Compound & Symmetry & Case & Theory & Remark & Result & experiment \\
\hline
InPtRh$_2$ & I4/mmm & cadmium-on-indium substitution (Cd$_{In}$), 1/8 substitution & DFT (r2SCAN) & - & lattice constant a 4.026 Å; lattice constant c 7.629 Å; mean distance from the doped site to its 12 nearest neighbours 2.802 Å; change in volume per atom -0.134 % & - \\
NbTaSe$_8$ & P422 & sulfur-on-selenium substitution (S$_{Se}$), 12.5% S-doped & DFT (r2SCAN) & - & lattice constant a 5.911 Å; lattice constant c 6.414 Å; mean distance from the doped site to its 3 nearest neighbours 2.515 Å; change in volume per atom -2.206 % & - \\
Ni$_9$CoZr$_2$ & P4/mmm & - & DFT (r2SCAN) & - & lattice constant a 3.672 Å; lattice constant c 10.79 Å & - \\
RbMnO4 & Pnma & - & hybrid DFT (HSE06) & - & lattice constant a 9.625 Å; lattice constant b 5.894 Å; lattice constant c 7.759 Å & a = 9.541, b = 5.739, c = 7.636 Å (diffraction, on the paper's own axes) \\
Y$_4$CS$_3$ & I4/mmm & iodine-on-sulfur substitution (I$_{S}$) (site 1 of 2), 1/12 substitution & DFT (r2SCAN) & - & lattice constant a 5.495 Å; lattice constant c 10.96 Å; mean distance from the doped site to its 6 nearest neighbours 3.005 Å; change in volume per atom 2.443 % & - \\
21R-carborundum & - & antimony-on-silicon substitution (Sb$_{Si}$) (site 2 of 7), 3.57% Sb-doped & DFT (r2SCAN) & - & lattice constant a 3.096 Å; lattice constant c 53.12 Å; mean distance from the doped site to its 4 nearest neighbours 2.052 Å; change in volume per atom 1.611 % & - \\
alpha-UH2O4 & - & - & DFT-PBEsol & - & lattice constant a 4.184 Å; lattice constant b 10.15 Å; lattice constant c 6.821 Å & a = 4.242, b = 10.302, c = 6.868 Å (single crystal, single-crystal X-ray diffraction, on the paper's own axes) \\
Zn$_5$Cu$_6$Ge & P2/m & - & DFT (r2SCAN) & - & lattice constant a 4.454 Å; lattice constant b 5.344 Å; lattice constant c 6.591 Å & - \\
Al$_3$Ir$_2$Mn & P4/mmm & - & DFT (r2SCAN) & - & lattice constant a 2.926 Å; lattice constant c 9.486 Å & - \\
LaY2In6 & P6/mmm & - & DFT (r2SCAN) & - & lattice constant a 8.556 Å; lattice constant c 3.723 Å; density 7.075 g/cm³; mean distance to the nearest neighbour 3.007 Å; shortest distance between two atoms 2.807 Å & - \\
B2 GaCo & Pm$\bar{3}$m & - & DFT (r2SCAN) & - & lattice constant a 2.844 Å & a = 2.88 Å (CsCl type) \\
GaRu$_4$Sc$_5$ & P4/mmm & - & DFT (r2SCAN) & - & lattice constant a 3.238 Å; lattice constant c 16.01 Å & - \\
Y$_8$GeP$_3$Te$_4$ & R$\bar{3}$m & - & DFT (r2SCAN) & - & lattice constant a 8.313 Å; lattice constant c 21.15 Å & - \\
changchengite (BiIrS) & - & lead-on-bismuth substitution (Pb$_{Bi}$), 1/16 substitution & DFT (r2SCAN) & - & lattice constant a 6.183 Å; mean distance from the doped site to its 4 nearest neighbours 2.707 Å; change in volume per atom -0.105 % & - \\
LuWO4Cl & P-1 & Te substituting for Cl, 1 in 4 & DFT-PBEsol & - & lattice constant a 6.106 Å; lattice constant b 6.720 Å; lattice constant c 6.838 Å; mean distance from the doped site to its 2 nearest neighbours 2.990 Å; change in volume per atom 1.824 % & - \\
Ga$_3$K & F222 & lead-on-gallium substitution (Pb$_{Ga}$) (6-fold site), 1/18 substitution & DFT (r2SCAN) & - & lattice constant a 8.952 Å; lattice constant b 9.026 Å; lattice constant c 14.77 Å; mean distance from the doped site to its 6 nearest neighbours 2.926 Å; change in volume per atom 4.219 % & - \\
calcium tungsten oxide & C2/c & zirconium-on-calcium substitution (Zr$_{Ca}$), 1/4 substitution & DFT (r2SCAN) & - & lattice constant a 7.548 Å; lattice constant b 11.02 Å; lattice constant c 5.267 Å; mean distance from the doped site to its 8 nearest neighbours 2.247 Å; change in volume per atom -7.035 % & - \\
KBa2BiO5 & Immm & - & hybrid DFT (HSE06) & - & lattice constant a 4.271 Å; lattice constant b 6.482 Å; lattice constant c 12.14 Å & - \\
tavorite FeSO$_4$F & C2/c & titanium-on-iron substitution (Ti$_{Fe}$), 1/4 substitution & DFT (r2SCAN) & not the ground state & lattice constant a 7.398 Å; lattice constant b 7.098 Å; lattice constant c 7.389 Å; mean distance from the doped site to its 6 nearest neighbours 1.923 Å; change in volume per atom 1.425 % & - \\
Sc$_4$AsSe$_3$ & I4/mmm & silicon-on-arsenic substitution (Si$_{As}$), 1/4 substitution & DFT (r2SCAN) & - & lattice constant a 5.461 Å; lattice constant c 11.01 Å; mean distance from the doped site to its 6 nearest neighbours 2.648 Å; change in volume per atom 0.048 % & - \\
AgMoFr$_2$Br$_6$ & Fm$\bar{3}$m & - & DFT (r2SCAN) & - & lattice constant a 10.98 Å & - \\
PdPt$_3$CaB & P6/mmm & gold-on-palladium substitution (Au$_{Pd}$), 1/6 substitution & DFT (r2SCAN) & - & lattice constant a 5.456 Å; lattice constant c 7.571 Å; mean distance from the doped site to its 6 nearest neighbours 2.793 Å; change in volume per atom 0.461 % & - \\
Cu$_3$BaO$_4$ & Cmmm & rubidium-on-barium substitution (Rb$_{Ba}$), 1/4 substitution & DFT (r2SCAN) & - & lattice constant a 5.478 Å; lattice constant b 10.95 Å; lattice constant c 4.040 Å; mean distance from the doped site to its 8 nearest neighbours 2.959 Å; change in volume per atom 1.414 % & - \\
lithium azide & R$\bar{3}$m & - & DFT (r2SCAN) & - & lattice constant a 3.235 Å; lattice constant c 14.30 Å & - \\